{"compound": "ZnTe", "method": "DFT (PBEsol)", "elastic constant C44 [GPa]": 32.32, "Poisson's ratio (Hill average)": 0.294, "longitudinal speed of sound in a polycrystal [km/s]": 3.801, "transverse speed of sound in a polycrystal [km/s]": 2.054, "elastic Debye temperature [K]": 224.8, "experiment": "C44 = 31.2 GPa (cubic), Poisson's ratio = 0.3 (isotropic average of measured elastic constants), longitudinal speed of sound = 3.8 km/s (298 K), Debye temperature = 219.3 K (calorimetric, extrapolated to 0 K)"}
{"compound": "Ca2ZnP2", "space_group": "I4/mmm, No. 139", "method": "r2SCAN meta-GGA", "electron effective mass [electron masses]": 0.75}
{"compound": "WSi2C3", "space_group": "P3m1, No. 156", "method": "DFT (PBEsol)", "formation energy [eV per atom]": 0.1}
{"compound": "ZrPtGe", "space_group": "F-43m, No. 216", "system": "+1% biaxial strain in the (111) plane", "method": "DFT (PBEsol)", "bulk modulus [GPa]": 151}
{"compound": "cubic BaF2", "space_group": "Fm-3m", "system": "-1.5% uniaxial strain along [110]", "method": "MS2", "calculated band gap [eV]": 7.2, "experiment": "unstrained BaF2 (Fm-3m): band gap = 10.6 eV"}
{"compound": "Nb2ZrTiN4", "space_group": "P4mm, No. 99", "method": "DFT (PBEsol)", "remark": "without LO-TO splitting", "highest zone-center phonon [cm⁻¹]": 615}
{"compound": "Si2GeSn", "space_group": "Fmm2, No. 42", "system": "-1.5% uniaxial strain along [010]", "method": "r2SCAN meta-GGA", "longest distance from Si to its first shell of neighbours [Å]": 2.620, "mean transverse strain [%]": 0.390}
{"compound": "rock-salt ZrC", "system": "at 8 GPa", "method": "SCAN", "density of states within about 0.2 eV of the Fermi level [states/eV per atom]": 0.132}
{"compound": "AgCl", "space_group": "P63mc", "method": "DFT (PBEsol)", "density [g/cm³]": 4.663, "mean distance to the nearest neighbour [Å]": 2.545, "lattice constant a [Å]": 4.198, "lattice constant c [Å]": 6.687, "shortest distance from Ag to another atom [Å]": 2.545, "experiment": "AgCl (chlorargyrite, Fm-3m): density = 5.55 g/cm³"}
{"compound": "Al", "system": "at 6 GPa", "method": "DFT (PBEsol)", "lattice constant a [Å]": 3.931, "density [g/cm³]": 2.950, "mean distance to the nearest neighbour [Å]": 2.780, "shortest distance from Al to its first shell of neighbours [Å]": 2.780, "longest distance from Al to its first shell of neighbours [Å]": 2.780, "change in volume [%]": -6.099, "experiment": "Al (Fm-3m) at ambient pressure: a = 4.04 Å; Al (fcc, Fm-3m) at ambient pressure: density = 2.7 g/cm³"}
{"compound": "diamond (C)", "system": "at 15 GPa", "method": "DFT (PBEsol)", "calculated band gap [eV]": 4.1, "experiment": "C (diamond, Fd-3m) at ambient pressure: band gap = 5.47 eV"}
{"compound": "alpha-ThSi2-type LaSi2", "system": "on the lattice of SrSi2", "method": "PET-OMAD-S (machine-learned potential)", "lowest optical phonon at the zone centre (negative if imaginary) [cm⁻¹]": -147.3}
{"compound": "MgZn2O3", "space_group": "I-4m2, No. 119", "method": "DFT (PBEsol)", "elastic Debye temperature [K]": 432.6}
{"compound": "cubic BAs", "space_group": "F-43m", "system": "+1.5% biaxial strain in the (001) plane", "method": "PBE+D4", "volume [Å³ per atom]": 14, "experiment": "unstrained BAs (F-43m): volume = 13.63 Å³/atom (diffraction)"}
{"compound": "GaAlN2", "space_group": "P4/mmm", "system": "-3% uniaxial strain along [001]", "method": "HSE06@PBE", "calculated smallest direct gap [eV]": 3.239}
{"compound": "Ga2AlN3", "space_group": "I-4m2", "system": "on the lattice of In2AlN3", "method": "optB86b-vdW", "electron effective mass [electron masses]": 0.10}